Calculated properties

* In₄Ga₂P₅As in P3m1, under uniaxial strain of +4.5% in the [11̄00] direction: HSE06 a-axis length 4.218 Å, c lattice constant 19.97 Å, volumetric mass density 4.606 g/cm³, average nearest-neighbour interatomic distance 2.487 Å, shortest Ga–neighbor distance in the first coordination shell 2.364 Å, maximum first-shell bond length around gallium 2.552 Å
* La₂NiSb in Pnma: r2SCAN a-axis length 8.273 Å, b lattice parameter 4.591 Å, c lattice constant 11.74 Å, volumetric mass density 6.825 g/cm³, average nearest-neighbour interatomic distance 2.722 Å; vs lab value: a = 8.256, b = 4.522, c = 11.955 Å (powder and single-crystal X-ray diffraction, on the paper's own axes)
* SnTe3 in P4/mmm: r2SCAN a-axis length 4.477 Å, c lattice constant 6.453 Å, volumetric mass density 6.439 g/cm³, average nearest-neighbour interatomic distance 3.166 Å
* V₆CrOsRu₄ in Immm: PBEsol a-axis length 4.170 Å, b lattice parameter 5.925 Å, c lattice constant 12.57 Å, volumetric mass density 10.18 g/cm³, average nearest-neighbour interatomic distance 2.515 Å
* C₆H₁₀INO₂ in P1̄, at 8 GPa: r²SCAN+D3(BJ) a-axis length 5.113 Å, b lattice parameter 5.847 Å, c lattice constant 11.19 Å, volumetric mass density 2.789 g/cm³, average nearest-neighbour interatomic distance 1.175 Å, shortest N–neighbor distance in the first coordination shell 1.023 Å; vs lab value: C6H10INO2 (P-1): a = 6.165, b = 6.762, c = 11.761 Å (single crystal, 293 K, single-crystal X-ray diffraction, on the paper's own axes)
* trirutile zinc tantalate: r2SCAN a-axis length 4.746 Å, c lattice constant 9.209 Å, volumetric mass density 8.378 g/cm³, average nearest-neighbour interatomic distance 1.996 Å, shortest O–neighbor distance in the first coordination shell 1.979 Å, maximum first-shell bond length around oxygen 2.130 Å
* CaIrPb2 in Cmcm, +1% biaxial strain in the (001) plane: r2SCAN a-axis length 4.427 Å, b lattice parameter 11.17 Å, c lattice constant 7.900 Å, volumetric mass density 10.99 g/cm³, average nearest-neighbour interatomic distance 2.912 Å, shortest Ir–neighbor distance in the first coordination shell 2.841 Å
* ZrTiSnS₆ in R3: HSE06+D3 a-axis length 6.196 Å, c lattice constant 18.04 Å, volumetric mass density 3.739 g/cm³, average nearest-neighbour interatomic distance 2.461 Å
* Li₂BeSiTe₄ in P1, +4.5% isotropic strain within the (001) plane: PBEsol a-axis length 7.571 Å, b lattice parameter 7.656 Å, c lattice constant 8.571 Å, volumetric mass density 3.912 g/cm³, average nearest-neighbour interatomic distance 2.471 Å, shortest Be–neighbor distance in the first coordination shell 2.261 Å
* Pb₅Ge₄Si₇ in Pm: r2SCAN a-axis length 7.069 Å, b lattice parameter 4.004 Å, c lattice constant 14.69 Å, volumetric mass density 6.096 g/cm³, average nearest-neighbour interatomic distance 2.508 Å, conventional unit cell angle β 93.66 deg
* HfSn₃S₇Se in R3m, -0.8% isotropic strain within the (0001) plane: HSE06 a-axis length 7.386 Å, c lattice constant 18.02 Å, volumetric mass density 4.905 g/cm³, average nearest-neighbour interatomic distance 2.567 Å, shortest S–neighbor distance in the first coordination shell 2.555 Å, maximum first-shell bond length around sulfur 2.573 Å
* Mg2Pb3S3Se2 in Imm2: PBEsol a-axis length 4.004 Å, b lattice parameter 5.807 Å, c lattice constant 20.41 Å, volumetric mass density 6.471 g/cm³, average nearest-neighbour interatomic distance 2.750 Å
* Cu₂HgGeSeTe₃ in Cm: r2SCAN a-axis length 8.609 Å, b lattice parameter 8.628 Å, c lattice constant 7.248 Å, volumetric mass density 6.563 g/cm³, average nearest-neighbour interatomic distance 2.520 Å, conventional unit cell angle β 125.9 deg
* In₂Si₂O₇ (indium disilicate) in P2₁/m: r2SCAN a-axis length 4.949 Å, b lattice parameter 7.705 Å, c lattice constant 7.232 Å, volumetric mass density 5.090 g/cm³, average nearest-neighbour interatomic distance 1.713 Å, conventional unit cell angle β 109.7 deg; vs lab value: In2Si2O7 (C2/m): density 5112 kg/m³
* LiCa2AgCl6 in R3, at 2 GPa: HSE06 a-axis length 6.689 Å, c lattice constant 18.27 Å, volumetric mass density 2.870 g/cm³, average nearest-neighbour interatomic distance 2.583 Å, shortest Ag–neighbor distance in the first coordination shell 2.630 Å, maximum first-shell bond length around silver 2.897 Å
* CrCo₂Ge in P4/mmm, at 6 GPa: PBEsol a-axis length 3.885 Å, c lattice constant 2.941 Å, volumetric mass density 9.070 g/cm³, average nearest-neighbour interatomic distance 2.436 Å, shortest Ge–neighbor distance in the first coordination shell 2.436 Å, maximum first-shell bond length around germanium 2.941 Å